When the (010) face of ferroelectric orthorhombic zirconia (t_film = 15.2 Å) is calculated with rigid-ion Morse (force field), the surface energy per unit area is 2.89 J/m2. As measured, ZrO2 (amorphous) has a mean surface energy of 0.5 J/m² (surface in air, drop solution calorimetry).

We ran GGA-PBE on the Hᵢ× defect in Hf₃Ge₃N₈ [R3] (relative to the pure elements, supercell of 28 atoms) (remark: doubtful: it includes the strain energy of another functional's geometry) and found that its defect formation energy is 0.81 eV.

When the (11-20) face of ordered InP₀.₄As₀.₂Sb₀.₄ [R3m] (t_film = 6.5 Å) is calculated with GGA-PBEsol, the E_vac − E_CBM is 4.56 eV.

We ran rev-vdW-DF2 on the (110) face of Ti₂PdZn [P4/mmm] (t_film = 4.5 Å) and found that its electronic density of states near the Fermi level (within about 0.2 eV) is 1.666 states/eV per atom.

When a (10-10) film of Al₆C₃SeS₂ (~10 Å slab cut parallel to {11-20} of the hexagonal parent structure, with Sc occupying the outermost Al sites) is calculated with GGA-PBE, the E_vac − E_CBM is 1.86 eV.

We ran PBE+D3(BJ) on ordered In₀.₅Ga₀.₅Se [Cm] and found that its formation energy per atom is -0.52 eV/atom.

We ran GGA-PBE on the (010) face of ordered GaP₀.₂₅As₀.₅Sb₀.₂₅ [Cm] (t_film = 8.2 Å) and found that its IP is 4.92 eV.

When the (001) face of iron (Fe) [Fm-3m] (t_film = 18.7 Å) is calculated with EAM (force field), the surface energy per unit area is 1.57 J/m2. Measurements on Fe (phase not stated) find a mean surface energy of 1.95 J/m² (crystal-vapour).

When a sheet of arsenic triselenide (As₂Se₃) [C2/m] (1-layer) is calculated with PET-OMAD-S+D3(BJ) (machine-learned potential), the cleavage energy is 0.81 J/m2.

We ran PW91 on ordered NaSbTe₁.₅Se₀.₅ [Pm] and found that its electron effective mass is 0.15 m₀.

We ran rev-vdW-DF2 on HfPtSe₄ [P-3m1] and found that its length of lattice vector a is 3.736 angstrom and its c is 11.51 angstrom.

When the Cd_Al defect (next to 9 Al and 2 Ru) in RuCuAl₁₂ [Amm2] (1 of 48 replaced) is calculated with r²SCAN, the electronic density of states near the Fermi level (within about 0.4 eV) is 0.373 states/eV per atom.

We ran HSE06@PBE on HfZrO4 [P21/m] and found that its calculated band-gap energy is 6.28 eV.

We ran revPBE on InScNBi [P3m1] and found that its calculated band-gap energy is 0.00 eV.

When the (110) face of zinc-blende boron nitride (t_film = 12.8 Å) is calculated with HSE06@PBE, the calculated min. direct gap is 4.571 eV. Experiment gives BN (hexagonal (h-BN), P63/mmc) a smallest direct gap of 6.4 eV (film, 300 K, photocurrent spectroscopy).

When Ta₂VNb₃C₆ [C2/m] is calculated with GGA-PBEsol, the mean nearest-neighbour (NN) distance of tantalum for a coordination number of 6 is 2.200 angstrom and the mean nearest-neighbour (NN) distance of vanadium for a coordination number of 6 is 2.165 angstrom.

When the I_S defect (site 3 of 4) in a sheet of Mo₃S₄Se₂ (1 of 12 replaced) is calculated with LDA (remark: doubtful), the E_vac − E_CBM is 4.11 eV.

We ran GGA-PBE on ordered TaWMoAs₂.₅P₀.₅ [Cm] and found that its volume per atom is 16.6 Å3/atom.

When ZrTi3Si8 [Amm2] is calculated with GGA-PBE, the electronic density of states near the Fermi level (within about 0.4 eV) is 0.293 states/eV per atom.

When a sheet of W3S4Se2 [Cm] (2 layers) is calculated with PBE+D3(BJ), the calculated min. direct gap is 1.177 eV.

When the V_Zn× defect in ordered Mg₀.₇₅Zn₀.₂₅S [Cmmm] (relative to the pure elements, supercell of 32 atoms) is calculated with MACE-MPA-0 (machine-learned potential), the defect formation energy is 2.68 eV.

We ran GGA-PBEsol on Hf₃N₂O₃ [Cmcm] and found that its formation energy per atom is -2.76 eV/atom.

We ran GGA-PBE on the (001) surface of beta-FeB [Pnma] (6.0 Å film) and found that its surface energy per unit area is 2.70 J/m2.

When a neutral P vacancy (site 1 of 3) in In4P3As [R3m] (32-atom cell) is calculated with GGA-PBE, the mean outward displacement of first-shell atoms from the defect site is -0.147 angstrom and the largest atomic shift in the host crystal is 0.575 angstrom.

We ran RPBE on weberite-type La₃TaO₇ and found that its calculated band-gap energy is 3.59 eV. In experiments on it, the band gap is 4.6 eV (orthorhombic weberite).

We ran LAK on Si₂CSn [Cm] and found that its electronic density of states near the Fermi level (within about 0.4 eV) is 0.143 states/eV per atom.

We ran SevenNet-l3i5 (machine-learned potential) on CuInF₄ [Cmmm] and found that its volume per atom is 14.6 Å3/atom.

We ran r²SCAN on the V_Sc× defect (site 3 of 3) in Sc₅InN₆ [Cmmm] (24 atoms per supercell) (remark: doubtful: the moment doesn't fit the electron count, so bands are partly filled on this k-mesh) and found that its total spin moment per cell is 1.725 μB and its largest local magnetic moment (spin contribution) is 0.246 μB.

When the (100) face of TiIrSi₂ [Pmn2₁] (t_film = 7.9 Å) is calculated with GGA-PBE, the electronic density of states near the Fermi level (within about 0.2 eV) is 0.585 states/eV per atom.

We ran r2SCAN0+D4 on the Si_As defect (site 1 of 2) in Rb₃As₅O₉ [P31m] (1 of 10 replaced) and found that its calculated largest E_g near the Fermi energy is 4.210 eV, its calculated energy of the lowest unoccupied state relative to the highest occupied state is 4.210 eV, its total spin moment per cell is 1 μB and its largest local magnetic moment (spin contribution) is 0.088 μB.

We ran GGA-PBEsol on the (0001) surface of alpha-quartz SiO2 [P3121] (12.9 Å film) and found that its E_vac − E_CBM is 4.71 eV. In the lab, SiO2 (amorphous) shows an electron affinity of 0.9 eV (300 K, approximate).

We ran GGA-PBE on GaAlInH₉ [P3m1] and found that its volume per atom is 11.8 Å3/atom.